First-principles data

Q: What does DFT (LDA) give for a (10-10)-oriented surface of N3VZr2 [P-3m1, No. 164] (10.9 Å thin film) (remark: doubtful)?
A: The WF is 3.69 eV.

Q: What does DFT (LDA) give for the neutral O vacancy in BeO2Zn [I-42d, No. 122] (32-atom host supercell)?
A: The computed max. energy gap near E_F is 1.757 eV and the computed gap between the highest occupied and lowest unoccupied levels is 1.757 eV.

Task: estimate the DFT (LDA) result for a (010)-oriented surface of NbO5V [Cm, No. 8] (9.3 Å thin film) (remark: doubtful: it includes the strain energy of another functional's geometry).
Answer: specific surface energy 0.80 J m-2

Q: What does PET-OMAD-S (machine-learned potential) give for a (010)-oriented surface of IrSi2Ti [P21/m, No. 11] (6.0 Å thin film)?
A: The specific surface energy is 1.65 J m-2.

Q: What does MACE-MPA-0 (machine-learned potential) give for B4LaRu6Y [P6/mmm, No. 191]?
A: The incompressibility is 180 GPa.

Task: estimate the DFT-PBE result for a (11-20)-oriented surface of wurtzite aluminium nitride [P63mc, No. 186] (9.3 Å thin film).
Answer: computed bandgap 3.01 eV
Experimentally, bulk AlN (wurtzite, P63mc) has a band gap of 6.2 eV (300 K, direct).

Q: What does DFT-PBE give for a (11-20)-oriented surface of CdO3Zn2 [P3m1, No. 156] (5.1 Å thin film)?
A: The computed lowest direct bandgap is 1.179 eV.

Task: estimate the MACE-MPA-0+D3(BJ) (machine-learned potential) result for ordered Hf0.25Zr0.25Ti0.5O2 [Pm, No. 6].
Answer: incompressibility 46 GPa

Q: What does DFT (LDA) give for the (100) surface of YZnAsO [P4/nmm] (5.9 Å film)?
A: The computed bandgap is 0.46 eV.
In the lab, bulk YZnAsO (P4/nmm) shows a band gap of 1.9 eV (optical).

Task: estimate the PBEsol+D3 result for a neutral Al vacancy (site 1 of 2) in GaAlAs2 [P3m1] (under +2.4% of biaxial strain in the (0001) plane, 32-atom cell) (remark: doubtful: the moment doesn't fit the electron count, so bands are partly filled on this k-mesh).
Answer: total spin magnetic moment of the cell 1.109 μB and maximum local spin moment 0.321 μB

Task: estimate the PET-MAD-S 1.6 (machine-learned potential) result for a (11-20)-oriented surface of AsAu2La2Sn [P-6m2, No. 187] (7.0 Å thin film).
Answer: specific surface energy 1.01 J m-2

Task: estimate the DFT-PBE result for AuRu15 [Fmm2, No. 42].
Answer: mean density of states in a window of roughly ±0.4 eV centred on E_F 0.898 states/eV per atom

Q: What does DFT-PBE give for a Sb dopant on a Ge site in CGeSi6 [Pm, No. 6] (1 of 4 replaced)?
A: The mean density of states in a window of roughly ±0.4 eV centred on E_F is 0.148 states/eV per atom.

Task: estimate the PBE+D3 result for ordered InSe0.5S0.5 [R3m, No. 160].
Answer: computed lowest direct bandgap 0.548 eV

Q: What does SevenNet-l3i5+D3(BJ) (machine-learned potential) give for a Nb dopant on a Sn site (next to 6 Se) in ordered SnS0.5Se1.5 [P3m1, No. 156] (1 of 8 replaced)?
A: The substitutional energy is -1.35 eV.

Task: estimate the DFT-r2SCAN result for an As dopant on a P site in CdIMgP [P3m1, No. 156] (biaxially strained by -1% in the ordered crystal's own (0001) plane, 1 out of 9).
Answer: substitutional energy 0.02 eV

Q: What does SevenNet-0 (machine-learned potential) give for InN3ScY [I4mm, No. 107]?
A: The incompressibility is 163 GPa.

Task: estimate the DFT-PBEsol result for ordered PbS0.5Se0.5 [R-3m, No. 166] ((0001) biaxial strain ε = +1.5% (a {111} plane of the underlying cubic structure)) (remark: doubtful).
Answer: cell length c 20.57 Å

Q: What does PET-OMAD-S (machine-learned potential) give for ordered PtPdGe0.5Si1.5 [Pm, No. 6]?
A: The incompressibility is 166 GPa.

Q: What does DFT-PBE give for the neutral Sn vacancy in CGeSiSn [P3m1, No. 156] (36 atoms per supercell, pure elements as reference)?
A: The E_f is 2.96 eV.

Q: What does DFT-r2SCAN give for a Cd dopant on a Zn site in H4N2SeZn [P21, No. 4] (1 of 4 replaced)?
A: The substitutional energy is 0.39 eV.

Q: What does DFT-PBEsol give for a (11-20)-oriented surface of ordered Cd0.5Zn0.5O [P3m1, No. 156] (10.1 Å thin film)?
A: The CBM depth below vacuum is 5.11 eV.

Task: estimate the r2SCAN+rVV10 result for a neutral Se vacancy (next to 1 Mo and 2 W) in WMo3Se4Te4 [Imm2] (24-atom cell, from the pure elements) (remark: doubtful: it includes the strain energy of another functional's geometry).
Answer: E_f 3.58 eV

Task: estimate the DFT-r2SCAN result for Bi2Se2S [Pnma].
Answer: V/N 28.9 Å³ per atom